monoclinic MnCo4Pd [#10] by PBEsol+DMFT → largest lasting moment of a d shell in the paramagnet 3.630 μB, largest instantaneous moment of a d shell 3.770 μB
rhombohedral Tl3AsS3 [#160], +0.8% biaxial strain in the (0001) plane by HSE06@PBE → computed band gap 1.30 eV
triclinic C6H16O14 [#2], -1.5% biaxial strain in the (001) plane by SCAN+rVV10 → computed band gap 5.43 eV
rhombohedral Ni2Se3 [#148], -1% biaxial strain in the (0001) plane by DFT-r2SCAN → lattice constant a 6.138 Å, lattice constant c 15.83 Å, density 6.835 g/cm³, mean distance to the nearest neighbour 2.397 Å, shortest distance from Se to its first shell of neighbours 2.390 Å, longest distance from Se to its first shell of neighbours 2.454 Å
tetragonal CsCuC2 [#131] by evGW0@r2SCAN → computed smallest direct gap 3.017 eV
rhombohedral In4GaSb5 [#166] by MACE-MPA-0 (machine-learned potential) → bulk modulus 46 GPa
orthorhombic Pb2SiO4 [#62] by DFT-HSE06 → computed smallest direct gap 4.480 eV
AlSCl [R3m] by rev-vdW-DF2 → shear modulus (Hill average) 16.28 GPa, Young's modulus (Hill average) 41.03 GPa, elastic constant C11 91.03 GPa, elastic constant C12 25.12 GPa, elastic constant C13 7.48 GPa
hcp Ar [#194] by HSE06+D3 (remark: doubtful) → hole mass (harmonic mean over directions) 3.729 m_e
HgBi2 [P-3m1] by DFT-HSE06 (remark: doubtful: it relaxed to a cell whose proportions differ from the given one's by over 8%) → density of states within about 0.2 eV of the Fermi level 0.195 states/eV per atom, mean Fermi velocity 7.243 10⁵ m/s
rhombohedral Hg4SnS5 [#166] by MACE-MPA-0 (machine-learned potential) → volume 22.3 Å³ per atom
tetragonal AgLiMnAsTe4 [#82] by BEEF-vdW → formation energy -0.22 eV per atom
tetragonal CrGeAl2 [#139], at 20 GPa by DFT-r2SCAN → volume 12.8 Å³ per atom
Ag2GeS2Te [Imm2], +4.5% shear strain between [001] and [100] by PET-MAD-S 1.6 (machine-learned potential) → energy relative to the unstrained cell 2.739 meV/atom, shear stress 0.705 GPa
CrMnSb2O8 [Cmmm], +2.25% shear strain between [010] and [100] by HSEsol → computed band gap 1.86 eV
rhombohedral La2ScNi9 [#166] by DFT-r2SCAN → density 8.217 g/cm³, mean distance to the nearest neighbour 2.524 Å, lattice constant a 4.877 Å, lattice constant c 25.05 Å, mean distance from the Sc site to its 20 nearest neighbours 3.058 Å
orthorhombic UAs2 [#62] by DFT-r2SCAN → volume 22.1 Å³ per atom [measured: UAs2 (P4/nmm): volume = 21.15 Å³/atom (diffraction)]
triclinic Y2FeCoGe4 [#1] by DFT-HSE06 (remark: doubtful: it includes the strain energy of another functional's geometry) → formation energy -0.38 eV per atom
trigonal YHfTaO6 [#163] by SOGGA11 (remark: without LO-TO splitting) → highest zone-center phonon frequency 724 cm⁻¹
orthorhombic TaP [#63], +2% biaxial strain in the (001) plane by v2-sregTM → computed band gap 0.00 eV [measured: unstrained TaP (I41md): band gap = 0 eV (metallic, no gap)]
trigonal CdHg3Zn4Te8 [#156] by SevenNet-0 (machine-learned potential) → shear modulus (Hill average) 10.16 GPa, Young's modulus (Hill average) 27.84 GPa, elastic constant C11 46.49 GPa, elastic constant C12 29.41 GPa, elastic constant C13 27.22 GPa, elastic constant C33 63.08 GPa
orthorhombic MgTiAg4 [#65] by DFT (LDA) → density of states within about 0.2 eV of the Fermi level 0.464 states/eV per atom
trigonal CoAg4Cu5 [#156] by DFT-PBEsol → density of states within about 0.2 eV of the Fermi level 0.455 states/eV per atom, spin polarisation near the Fermi level -30.90 %, largest spin moment on one atom 1.732 μB
monoclinic VAu4 [#12], +3% biaxial strain in the (100) plane by DFT (LDA) → density of states within about 0.4 eV of the Fermi level 0.814 states/eV per atom, largest spin moment on one atom 2.159 μB [measured: unstrained VAu4 (I4/m): ordered moment = 1 μB (for V, pulsed-field magnetization)]
orthorhombic VFeCoPt [#47] by DFT (LDA) (remark: doubtful: it includes the strain energy of another functional's geometry) → formation energy -0.34 eV per atom
cristobalite-type GeO2 [#92] by DFT (LDA) → mean electron effective mass 0.43 electron masses
hexagonal Co7Ni [#187], on the lattice of Co7Pd by DFT-PBEsol → computed band gap 0.00 eV
La2CuN3 [Immm] by optB88-vdW → density of states within about 0.2 eV of the Fermi level 0.743 states/eV per atom, largest spin moment on one atom 0.000 μB
CaGaSn [P63/mmc] by DFT-PBEsol → volume 24.8 Å³ per atom
orthorhombic Ag4CdHgBr8 [#38] by MN15-L → median energy of the optical transitions 7.344 eV
orthorhombic Ta4Mo3Ir [#47] by DFT-PBEsol → volume 16.2 Å³ per atom
W2MnRu3 [P4/mmm] by mBEEF (remark: not the ground state; doubtful) → largest spin moment on one atom 2.883 μB